DFT results

formula  space group  method  remark  result  experiment
Zn2SiO4  I-42d  HSE06  -  V/N 11.5 Å3/atom  Zn2SiO4 (R-3): volume = 12.42 Å³/atom (diffraction)
monoclinic IrSnTe4  No. 10  MS0  doubtful: it includes the strain energy of another functional's geometry  enthalpy of formation -0.24 eV per atom  -
triclinic C9H5F3MoO3  No. 1  HSE06+D3(BJ)  -  theoretical bandgap 4.20 eV  -
tetragonal NbW8  No. 139  r2SCAN  -  cell parameter a 9.557 Å; lattice constant c 3.186 Å; density ρ 17.85 g cm⁻³; nearest-neighbor distance averaged over all atoms 2.739 Å  -